First-principles data

We ran HSEsol on Be3CuO4 in Amm2 and found that its magnetic moment is 0.1 μB per atom.
When NiFe in P-6m2 (uniaxially strained by -1.6% along [1-100]) is calculated with PBEsol, the magnetic moment is 1.5 μB per atom. In experiments on unstrained Fe0.5Ni0.5 (alloy, Fm-3m), the saturation moment per atom is 1.65 μB (magnetisation).
We ran r2SCAN on Mn3B2HfO8 in Pmc21 and found that its magnetic moment is 0.4 μB per atom.
We ran PBE on MnFeCo2Pt2Ni2 in P4/mmm (+2.4% isotropic strain within the (001) plane) and found that its magnetic moment is 1.4 μB per atom.
We ran r2SCAN on Co2FeAl in Fm-3m and found that its magnetic moment is 1.3 μB per atom. In experiments on Co2FeAl (Fm-3m), the saturation moment per atom is 1.38 μB (at 4.2 or 5 K).
When TiMo2CrB4 in Amm2 (+1% isotropic strain within the (100) plane) is calculated with PBE, the magnetic moment is 0.1 μB per atom.
When a nanosheet of Ge2WCrTe6 (biaxial strain ε_∥ = +1.2%) is calculated with PBEsol (remark: doubtful), the magnetic moment is 0.5 μB per atom.
When RuCoNi2Al4 in R-3m (-0.8% isotropic strain within the (0001) plane) is calculated with LDA, the magnetic moment is 0.0 μB per atom.
We ran PBEsol on VSiC2 in P3m1 and found that its magnetic moment is 0.1 μB per atom.
When rutile VO2 in P42/mnm (-1.5% uniaxial strain along [001]) is calculated with PBE+U, the magnetic moment is 0.3 μB per atom.
When Sr2FeCuO6 in Fm-3m is calculated with PBEsol, the magnetic moment is 0.3 μB per atom.
When Co3Sn2S2 in R-3m (-1% biaxial strain in the (0001) plane) is calculated with PBE, the magnetic moment is 0.1 μB per atom. Experimentally, unstrained Co3Sn2S2 (R-3m) has a saturation moment per atom of 0.1314 μB (single crystal, magnetisation).
When TiVO4 in I-4m2 (under biaxial strain of +3.6% in the (001) plane, other dimensions fixed) is calculated with LDA, the magnetic moment is 0.1 μB per atom.
We ran LDA on HfTi2VO8 in Cmmm (under biaxial strain of +1.6% in the (010) plane, other dimensions fixed) and found that its magnetic moment is 0.1 μB per atom.
We ran LAK on α-Fe2O3 in R-3c (spins ferromagnetic) and found that its magnetic moment is 2.0 μB per atom. Experiment gives Fe2O3 (α (hematite), R-3c) a saturation moment per atom of 0.002 μB (in a saturating field, along perpendicular to [111], weak ferromagnetic moment of canted antiferromagnet).
When RuIr in Pm-3m is calculated with PBE, the magnetic moment is 0.6 μB per atom.
When FeCoPtNi in Pm is calculated with r2SCAN, the magnetic moment is 1.5 μB per atom. When FeCoPtNi (alloy, Fm-3m) is measured, the saturation moment per atom is 1.452 μB (50 K, isothermal magnetization).
When cubic double perovskite Sr2MnMoO6 is calculated with HSE06, the magnetic moment is 0.5 μB per atom.
We ran PBEsol on EuH2 (europium(II) hydride) in Pnma (+0.75% isotropic strain within the (001) plane) and found that its magnetic moment is 2.3 μB per atom.
When Zr2FeNi3 in R-3m is calculated with optB88-vdW, the magnetic moment is 0.2 μB per atom.
We ran PBE on Fe4PtNi3 in C2/m (+1% isotropic strain within the (001) plane) and found that its magnetic moment is 1.6 μB per atom.
We ran r2SCAN on Mn2Ge2O7 in C2/m and found that its magnetic moment is 0.7 μB per atom.
When VPtSi in F-43m is calculated with PBE, the magnetic moment is 0.3 μB per atom.
When NiPd in P-6m2 is calculated with r2SCAN, the magnetic moment is 0.6 μB per atom.
We ran PBE on Fe5Co2 in Fmmm (+2.4% biaxial strain in the (001) plane, other dimensions held) and found that its magnetic moment is 2.3 μB per atom.
When TiV2NbO8 in Cmm2 is calculated with LAK, the magnetic moment is 0.2 μB per atom.
When CoNi2TeO6 in R3 is calculated with PBE, the magnetic moment is 0.3 μB per atom.
When Cr2Ge2O7 in C2/m is calculated with r2SCAN, the magnetic moment is 0.0 μB per atom.
When Mn2SO4 in Pnma is calculated with PBE+U, the magnetic moment is 0.0 μB per atom.
We ran PBEsol on NdIrGe3 in I4mm and found that its magnetic moment is 0.7 μB per atom.
When MgFePd in Imma is calculated with PBE, the magnetic moment is 0.9 μB per atom.
We ran LDA on VMo2S3Se3 in P3m1 (on the lattice of NbMo2S3Se3) and found that its magnetic moment is 0.0 μB per atom.